How well do first-principles methods describe AgTcO4 (I41/a)?

Lattice constant c: calculated: LDA 11.06 Å | measured: 11.875 Å (scheelite, X-ray diffraction)
Volume: calculated: SevenNet-0 (machine-learned potential) 14.64 Å³/atom; LDA 12.18 Å³/atom; SevenNet-l3i5 (machine-learned potential) 14.47 Å³/atom; PBE 14.57 Å³/atom | measured: 13.84 Å³/atom (100 K, diffraction)
Lattice constant a: calculated: LDA 5.141 Å | measured: 5.303 Å (100 K, diffraction); 5.319 Å (scheelite, X-ray diffraction)